Simulation summary

Ca2(O2)Cl2 in C2/m / r2SCAN+rVV10 shifted to the HSE06 gap / threshold energy for direct absorption of 1 per micrometer 5.30 eV / calculated energy difference ΔE (absorption onset minus band gap) 0.27 eV / threshold energy for direct absorption of 10 per micrometer 8.09 eV / direct absorption coefficient at 589 nm 0.00 per μm / ideal solar cell efficiency η (thickness L = 0.5 μm, direct absorption) 0.0 %
Mg2WMoO6 in P1 / r2SCAN+U / electric field gradient V_zz at W 17.8 ×10²¹ V/m² / quadrupole asymmetry parameter for tungsten 0.41 / electric field gradient V_zz at Mo 3.25 ×10²¹ V/m² / quadrupole asymmetry parameter for molybdenum 0.24 / Mo quadrupolar coupling magnitude 1.73 MHz / highest Mo NQR frequency 0.513 MHz
In3Zr2Sc3 in Immm / r²SCAN (remark: metallic, and in good metals electrons carry most of the heat) / ratio of bulk to shear moduli (K/G) 1.79 / P-wave velocity V_P 4.76 km s⁻¹ / v_t 2.69 km s⁻¹ / v_m 2.99 km s⁻¹ / Debye characteristic temperature 316 K / κ_min 0.71 W/m·K
C4H4CdCl2N6 in C2/c / r2SCAN+rVV10 / V/N 13.0 Å3/atom; vs experimental value: volume = 13.47 Å³/atom (213 K, diffraction)